With DFT (PBEsol), we obtain for MoSi2-type Al2Os (remark: doubtful: the gap is so narrow that the bands may be inverted) an orientationally averaged effective hole mass (harmonic average) of 0.231 m0. With DFT (PBEsol), we obtain for hexagonal CRuTi2 [P6_3/mmc, hexagonal] a lattice constant a of 2.957 Å, a c lattice constant of 13.00 Å, a mass density of 7.047 g cm⁻³ and an average distance from each atom to its closest neighbor of 2.237 Å. With DFT (PBEsol), we obtain for cubic RbI (rubidium iodide) [Fm-3m, cubic] (with the lattice vectors of KI) an average distance from each atom to its closest neighbor of 3.507 Å and a Rb-site bond length averaged over the 6 nearest neighbours of 3.507 Å. In the lab, ZnO (P63mc) at ambient pressure shows a volume of 11.80 Å³/atom (diffraction). Calculations on wurtzite zinc oxide [P6_3mc, hexagonal] (P = 7.5 GPa) with PET-MAD-S 1.6+D3(BJ) (machine-learned potential) yield an average volume per atom of 11 Å³ per atom.